crystal  symmetry  system  observed  theory  K_0 [GPa]
Ba2SnPbO6  P4/mmm  -  -  MACE-MPA-0 (machine-learned potential)  117
YSe  Fm-3m  on the lattice of YS  unstrained YSe (Fm-3m): bulk modulus = 82 GPa  PET-OMat-S (machine-learned potential)  132
B2 KI  -  -  bulk modulus = 10.1 GPa (CsCl structure, high-pressure phase, equation-of-state fit extrapolated to zero pressure, high-pressure X-ray diffraction)  MS2  14
rock-salt ScN  Fm-3m, #225  -  bulk modulus = 221 GPa (powder, synchrotron XRD in a diamond anvil cell to 53.9 GPa)  DFT-PBEsol  214
TaNb3O8  Pmmm, #47  -  -  SevenNet-0 (machine-learned potential)  220
Sc2Hf3C4O  R3m  -  -  MACE-MPA-0 (machine-learned potential)  205
RbAu3Se2  P-3m1, #164  -  -  DFT-PBE  9
Na2Cd3Te4  P-43m, #215  -  -  AM05  30
MgSiO3  R3c  -  MgSiO3 (perovskite, Pnma): bulk modulus = 261 GPa (298 K, isothermal)  rigid-ion Morse (force field)  208
Nb4AsP3  Fdd2  -  -  PET-OMAD-S (machine-learned potential)  172
Fe3PtNi4  P4/mmm, #123  -  -  EAM (force field)  170
GeSi2C3  P3m1, #156  on the lattice of PbSi2C3  -  DFT-PBEsol  104
PtAu  P-6m2  -  -  PET-MAD-S 1.6 (machine-learned potential)  175
Ba2BiNbO6  Fm-3m  -  -  DFT-PBE  124
CaSnO2S  P4/mmm, #123  -  -  SevenNet-0 (machine-learned potential)  107
rutile NiF2  P42/mnm, #136  -  bulk modulus = 120.7 GPa (adiabatic)  PET-OMat-S (machine-learned potential)  109
ZrFeH2  Cmcm, #63  -  -  MACE-MPA-0 (machine-learned potential)  167
Nb2TiVO8  Pmmm, #47  -  -  MACE-MPA-0 (machine-learned potential)  198
SnAl2HfO6  P4/mmm, #123  -  -  r2SCAN+rVV10  219
Cs2GeF6  Fm-3m, #225  -  -  PET-MAD-S 1.6 (machine-learned potential)  19
TiWIr3Ni3  Pmm2  -  -  PET-OMat-S (machine-learned potential)  255
Mg6SSe5  R3  -  -  SevenNet-l3i5 (machine-learned potential)  46
MgZn2O3  P3m1, #156  -  -  CHGNet 0.3.0 (machine-learned potential)  113
Ni4ZnAl3  P4/mmm, #123  -  -  PET-OMat-S (machine-learned potential)  155